| Crystal | Space group | Case | measured | Theory | Result |
|---|---|---|---|---|---|
| tetragonal Ga2InN3 | #119 | +1% strain applied along the [001] axis | - | PBEsol | unit-cell edge length a 3.270 Å; lattice constant c 14.22 Å; calculated density 6.472 g/cm³; ⟨d_NN⟩ 1.992 Å; minimum first-shell distance around N 1.961 Å; longest N–X distance (X = first-shell neighbor) 2.136 Å |
| LaNi2Ge2 | I4/mmm | at 8 GPa | LaNi2Ge2 (ThCr2Si2-type body-centred tetragonal, I4/mmm) at ambient pressure: a = 4.186, c = 9.904 Å (300 K, powder XRD) | LDA | unit-cell edge length a 4.053 Å; lattice constant c 9.463 Å; calculated density 8.581 g/cm³; ⟨d_NN⟩ 2.470 Å |
| trigonal Ge2InSbTe5 | #156 | -1.6% strain applied along the [1-100] axis | unstrained Ge2InSbTe5 (trigonal, P-3m1): density = 6.4356 g/cm³ (X-ray density from lattice parameters) | r2SCAN+rVV10 | unit-cell edge length a 4.163 Å; lattice constant c 17.53 Å; calculated density 6.367 g/cm³; ⟨d_NN⟩ 2.886 Å; minimum first-shell distance around In 2.883 Å; longest In–X distance (X = first-shell neighbor) 3.099 Å |
| TaW3S6Te2 | P-6m2 | - | - | PBE+D3(BJ) | unit-cell edge length a 3.262 Å; lattice constant c 25.01 Å; calculated density 8.504 g/cm³; ⟨d_NN⟩ 2.505 Å; minimum first-shell distance around S 2.431 Å; longest S–X distance (X = first-shell neighbor) 2.458 Å |
| tetragonal Nb2O10TaV | #81 | - | - | PBEsol | unit-cell edge length a 6.860 Å; lattice constant c 4.048 Å; calculated density 5.035 g/cm³; ⟨d_NN⟩ 1.783 Å |
| RuNiSi2 | P4/mmm | at 6 GPa | - | PBEsol | unit-cell edge length a 2.884 Å; lattice constant c 5.473 Å; calculated density 7.879 g/cm³; ⟨d_NN⟩ 2.433 Å; minimum first-shell distance around Si 2.410 Å; longest Si–X distance (X = first-shell neighbor) 2.905 Å |
| orthorhombic Co3La2 | #64 | +2% strain applied along the [100] axis | Co3La2 (Cmce): a = 4.853, b = 10.35, c = 7.801 Å (diffraction, on the paper's own axes) | PBE | unit-cell edge length a 4.864 Å; cell length b 10.38 Å; lattice constant c 7.609 Å; calculated density 7.860 g/cm³; ⟨d_NN⟩ 2.626 Å; minimum first-shell distance around Co 2.432 Å |
| monoclinic ordered CoGe0.5Si0.5 | #4 | +0.75% strain applied along the [100] axis | - | r²SCAN | unit-cell edge length a 4.511 Å; cell length b 4.468 Å; lattice constant c 4.480 Å; calculated density 8.041 g/cm³; ⟨d_NN⟩ 2.321 Å; minimum first-shell distance around Ge 2.352 Å |
| tetragonal AsBaMnP | #139 | under 0.5 GPa | - | PBEsol | unit-cell edge length a 3.905 Å; lattice constant c 23.04 Å; calculated density 5.638 g/cm³; ⟨d_NN⟩ 2.680 Å; minimum first-shell distance around Mn 2.330 Å; longest Mn–X distance (X = first-shell neighbor) 2.330 Å |
| rhombohedral ordered Ge0.125Si0.875 | #160 | (0001)-plane biaxial strain: -1.5% | - | LDA | unit-cell edge length a 3.788 Å; lattice constant c 37.89 Å; calculated density 2.849 g/cm³; ⟨d_NN⟩ 2.330 Å; minimum first-shell distance around Ge 2.343 Å; longest Ge–X distance (X = first-shell neighbor) 2.381 Å |
| wurtzite ClCu | #186 | (0001)-plane biaxial strain: -3% | unstrained ClCu (nantokite, F-43m): density = 4.14 g/cm³ (measured specific gravity); unstrained ClCu (wurtzite, P63mc): a = 3.91, c = 6.42 Å (298 K) | PBEsol | unit-cell edge length a 3.608 Å; lattice constant c 6.414 Å; calculated density 4.548 g/cm³; ⟨d_NN⟩ 2.232 Å; minimum first-shell distance around Cl 2.232 Å; longest Cl–X distance (X = first-shell neighbor) 2.300 Å |
| orthorhombic NbSi8W3 | #65 | - | - | PBEsol | unit-cell edge length a 4.549 Å; cell length b 7.903 Å; lattice constant c 9.089 Å; calculated density 8.833 g/cm³; ⟨d_NN⟩ 2.616 Å |
| orthorhombic Au2CrF7Mg | #74 | - | - | PBE+U | unit-cell edge length a 7.379 Å; cell length b 10.21 Å; lattice constant c 8.492 Å |
| VMoN2 | P63/mmc | -1.6% biaxial strain in the (0001) plane | - | PBE | unit-cell edge length a 2.750 Å; lattice constant c 11.12 Å; calculated density 7.974 g/cm³; ⟨d_NN⟩ 2.081 Å; minimum first-shell distance around V 2.049 Å; longest V–X distance (X = first-shell neighbor) 2.049 Å |
| monoclinic As2Co2NiO8 | #14 | - | - | PBE+U | unit-cell edge length a 6.054 Å; cell length b 4.961 Å; lattice constant c 10.59 Å; ∠(a, c) of the conventional cell 91.60 deg |
| tetragonal ordered Mg0.5Cd0.5Te | #123 | -1% strain applied along the [001] axis | - | LDA | unit-cell edge length a 4.184 Å; lattice constant c 5.850 Å; calculated density 6.355 g/cm³; ⟨d_NN⟩ 2.925 Å; minimum first-shell distance around Mg 2.925 Å; longest Mg–X distance (X = first-shell neighbor) 2.958 Å |
| tetragonal Ge5PbSi4 | #119 | (001)-plane biaxial strain: -1% | - | r²SCAN | unit-cell edge length a 3.970 Å; lattice constant c 28.90 Å; calculated density 4.977 g/cm³; ⟨d_NN⟩ 2.431 Å; minimum first-shell distance around Si 2.399 Å; longest Si–X distance (X = first-shell neighbor) 2.418 Å |
| Ta2Mo2S5Te3 | Cm | - | - | PBE+D3(BJ) | unit-cell edge length a 26.36 Å; cell length b 3.263 Å; lattice constant c 5.802 Å; calculated density 7.468 g/cm³; ⟨d_NN⟩ 2.508 Å; ∠(a, c) of the conventional cell 102.2 deg |
| cubic O6RhSr2V | #225 | - | - | PBE+U | unit-cell edge length a 7.838 Å |
| monoclinic Al3O8Sr2V | #4 | - | - | PBE+U | unit-cell edge length a 5.349 Å; cell length b 8.997 Å; lattice constant c 8.576 Å; ∠(a, c) of the conventional cell 94.20 deg |
| tetragonal PbTiO3 | P4mm | +0.8% uniaxial strain along [110] | unstrained PbTiO3 (P4mm): density = 7.72 g/cm³ (ceramic); unstrained PbTiO3 (tetragonal perovskite type, P4mm): a = 3.896, c = 4.136 Å | PBEsol | unit-cell edge length a 3.892 Å; lattice constant c 4.141 Å; calculated density 8.021 g/cm³; ⟨d_NN⟩ 2.004 Å; minimum first-shell distance around Ti 1.780 Å; longest Ti–X distance (X = first-shell neighbor) 1.972 Å |
| HfWO5 | Pmm2 | - | - | PBE | unit-cell edge length a 3.846 Å; cell length b 8.059 Å; lattice constant c 6.211 Å; calculated density 7.631 g/cm³; ⟨d_NN⟩ 1.890 Å |
| eta-AuSn4 | Ccce | -2.4% biaxial strain in the (100) plane | AuSn4 (Ccce): a = 6.516 Å (298 K, Bond X-ray diffractometry, on the paper's own axes); unstrained AuSn4 (η, PtSn4 type, Aea2): density = 9.2 g/cm³ | PBE | unit-cell edge length a 6.846 Å; cell length b 11.70 Å; lattice constant c 6.407 Å; calculated density 8.697 g/cm³; ⟨d_NN⟩ 2.876 Å; minimum first-shell distance around Sn 2.876 Å |
| orthorhombic F4Se | #19 | - | - | PBE+D3(BJ) | unit-cell edge length a 5.274 Å; cell length b 5.713 Å; lattice constant c 10.65 Å; calculated density 3.208 g/cm³; ⟨d_NN⟩ 1.795 Å |
| tetragonal BaO2Sn | #99 | - | - | PBEsol | unit-cell edge length a 4.240 Å; lattice constant c 3.985 Å; calculated density 6.677 g/cm³; ⟨d_NN⟩ 2.316 Å |
| hexagonal Co3Ge2SiTi3 | #174 | (0001)-plane biaxial strain: -2% | - | PBEsol | unit-cell edge length a 5.912 Å; lattice constant c 3.800 Å; calculated density 7.127 g/cm³; ⟨d_NN⟩ 2.377 Å; minimum first-shell distance around Ti 2.558 Å; longest Ti–X distance (X = first-shell neighbor) 2.654 Å |
| tetragonal ordered In0.75Ga0.25Te | #97 | - | - | r²SCAN | unit-cell edge length a 8.472 Å; lattice constant c 7.184 Å; calculated density 5.956 g/cm³; ⟨d_NN⟩ 3.018 Å; minimum first-shell distance around Te 2.830 Å; longest Te–X distance (X = first-shell neighbor) 2.830 Å |
| monoclinic HfPtS4 | #10 | - | - | PBE+D3(BJ) | unit-cell edge length a 5.622 Å; cell length b 3.596 Å; lattice constant c 5.883 Å; calculated density 7.011 g/cm³; ⟨d_NN⟩ 2.446 Å; ∠(a, c) of the conventional cell 92.23 deg |
| trigonal C4Hf3Nb3 | #156 | under 16 GPa | - | r²SCAN | unit-cell edge length a 3.129 Å; lattice constant c 15.48 Å; calculated density 10.91 g/cm³; ⟨d_NN⟩ 2.169 Å; minimum first-shell distance around Nb 2.132 Å; longest Nb–X distance (X = first-shell neighbor) 2.141 Å |
| trigonal ordered ZnS0.625Se0.375 | #156 | (0001)-plane biaxial strain: +1% | - | PBEsol | unit-cell edge length a 3.900 Å; lattice constant c 25.11 Å; calculated density 4.620 g/cm³; ⟨d_NN⟩ 2.351 Å; minimum first-shell distance around S 2.317 Å; longest S–X distance (X = first-shell neighbor) 2.361 Å |
| hexagonal ordered Zr0.5Ti0.5N | #187 | (0001)-plane biaxial strain: -1.5% | - | PBEsol | unit-cell edge length a 3.002 Å; lattice constant c 5.295 Å; calculated density 6.713 g/cm³; ⟨d_NN⟩ 2.159 Å; minimum first-shell distance around N 2.137 Å; longest N–X distance (X = first-shell neighbor) 2.227 Å |
| In2Ga3AlN6 | P3m1 | - | - | PBEsol | unit-cell edge length a 3.278 Å; lattice constant c 16.16 Å; calculated density 6.070 g/cm³; ⟨d_NN⟩ 1.957 Å |